First-principles data

Q: What does hybrid DFT (HSE06) give for monoclinic Mg<sub>2</sub>Si<sub>2</sub>AsP<sub>3</sub> (C2, monoclinic)?
A: The theoretical smallest direct gap is 1.93 eV and the theoretical fundamental gap including spin–orbit effects is 1.92 eV.

Task: estimate the r²SCAN, from the optical spectrum result for monoclinic FeSiB (C2/m, monoclinic).
Answer: ħω_p (Drude) 1.69 eV

Task: estimate the DFT (r2SCAN) result for TbFe2Al (P-3m1).
Answer: volumetric mass density 7.33 g/cm3, energy above the convex hull of competing phases 65 meV/atom and total DOS at the Fermi energy 0.60 per eV per atom

Q: What does hybrid DFT (HSE06) give for tetragonal Ba<sub>4</sub>Bi<sub>2</sub>O (I4mm, tetragonal) (temperature: 300)?
A: The BTE-predicted c-direction phonon thermal conductivity κ<sub>ph</sub> at room temperature in HSE06 is 0.68 W m-1 K-1.

Task: estimate the DFT (r2SCAN) result for Ce2Si2O7 (P21/c).
Answer: shear modulus G 35 GPa and elastic modulus 92 GPa

Task: estimate the DFT (r2SCAN) result for CaSnF4 (P4/mmm).
Answer: total magnetic moment per atom 0.00 μB/atom

Task: estimate the DFT (r2SCAN) result for scheelite-type dysprosium vanadate.
Answer: frequency of the highest optical mode at q = 0 neglecting LO–TO splitting 850 1/cm, scattering efficiency S of the strongest band at Raman shifts from 120 to 400 cm⁻¹ 312.0 10⁻⁹ per cm and steradian, Raman area ratio A<sub>peak</sub>/A<sub>total</sub> (strongest peak within 120–400 cm⁻¹ over full spectrum) 18 % and total Raman scattering efficiency in the 120–400 cm⁻¹ range (excluding LO modes) 832.0 10⁻⁹ per cm and steradian
When it is measured, the highest zone-centre phonon is 825 cm⁻¹ (Raman).

Q: What does DFT (r2SCAN) give for the (701) surface plane of tetragonal CaMg<sub>4</sub>Au<sub>2</sub> (P4<sub>2</sub>/mnm, tetragonal)?
A: The work function Φ is 3.40 eV.

Q: What does strained cells' levels (r²SCAN, without spin-orbit coupling) give for kesterite CZTS?
A: The conduction-band deformation potential is 5.1 eV.

Task: estimate the hybrid DFT (HSE06) result for monoclinic Ag<sub>2</sub>ZnSiTe<sub>3</sub>S (Cm, monoclinic).
Answer: theoretical bandgap energy 0.97 eV

Q: What does DFT (r2SCAN) give for the (103) surface plane of tetragonal Zn<sub>2</sub>SiS<sub>4</sub> (I-4, tetragonal) (remark: may be polar)?
A: The surface energy is 0.68 J/m2.

Task: estimate the hybrid DFT (HSE06) result for rhombohedral Ag<sub>3</sub>BiMg<sub>2</sub>O<sub>6</sub> (R-3c, rhombohedral).
Answer: theoretical smallest direct gap 1.53 eV

Q: What does RPBE give for tetragonal Zr<sub>4</sub>CuP (P4/mcc, tetragonal) (compare: mixture)?
A: The V<sub>0</sub> (RPBE) is 19.34 A^3/atom and the formation energy computed using the RPBE functional is -0.560 eV/atom.

Task: estimate the DFT (r2SCAN) result for tetragonal CaRuSi (P4/nmm, tetragonal).
Answer: volumetric mass density 4.68 g/cm3, energy above the convex hull of competing phases -66 meV/atom, E<sub>coh</sub> 5.07 eV/atom and total DOS at the Fermi energy 0.32 per eV per atom

Q: What does r²SCAN with independent particles and HSE06's gap give for trigonal Pb<sub>3</sub>Zn<sub>3</sub>V<sub>2</sub>TeO<sub>14</sub> (P321, trigonal) (gap: HSE06, wavelength: 589, thickness: 500)?
A: The polarization anisotropy of the absorption onset is 0.00 eV, the abs. coeff. (589 nm) is 0.00 per μm, the maximum theoretical power conversion efficiency (PCE) of a solar absorber layer 500 nm thick is 0.0 %, the high-frequency dielectric constant ε<sub>∞</sub> in the independent-particle approximation is 4.08 and the Abbe value is 26.3.

Task: estimate the hybrid DFT (HSE06) result for tetragonal KSrLaWO<sub>6</sub> (P4<sub>2</sub>/nnm, tetragonal).
Answer: total magnetic moment per atom 0.00 μB/atom

Q: What does hybrid DFT (HSE06) give for orthorhombic BiMoO<sub>4</sub> (Pna2<sub>1</sub>, orthorhombic)?
A: The theoretical bandgap energy is 0.32 eV.

Task: estimate the DFT (r2SCAN) result for orthorhombic Zr<sub>2</sub>Ge<sub>3</sub>Si (Pmma, orthorhombic).
Answer: E<sub>f</sub> -0.62 eV/atom

Q: What does DFT (r2SCAN) give for tetragonal Mn<sub>4</sub>GaAl<sub>5</sub> (P4/mmm, tetragonal)?
A: The E<sub>f</sub> is -0.24 eV/atom.

Task: estimate the DFT (r2SCAN) result for monoclinic YAlSe<sub>3</sub> (P2<sub>1</sub>/c, monoclinic).
Answer: total magnetic moment per atom 0.00 μB/atom

Task: estimate the DFT (r2SCAN) result for the (10-11) surface plane of rhombohedral Li<sub>3</sub>TbTe<sub>3</sub> (R-3, rhombohedral).
Answer: surface energy 0.36 J/m2

Task: estimate the r²SCAN+rVV10 result for monoclinic Ge<sub>3</sub>As<sub>2</sub>P (C2/m, monoclinic).
Answer: bulk modulus B<sub>0</sub> 35 GPa

Q: What does r²SCAN+rVV10 give for Sc2GeTe (R-3m)?
A: The total magnetic moment per atom is 0.00 μB/atom.

Task: estimate the DFT (r2SCAN) result for orthorhombic Mn<sub>2</sub>Co<sub>3</sub>Ga (Cmmm, orthorhombic).
Answer: E<sub>f</sub> -0.17 eV/atom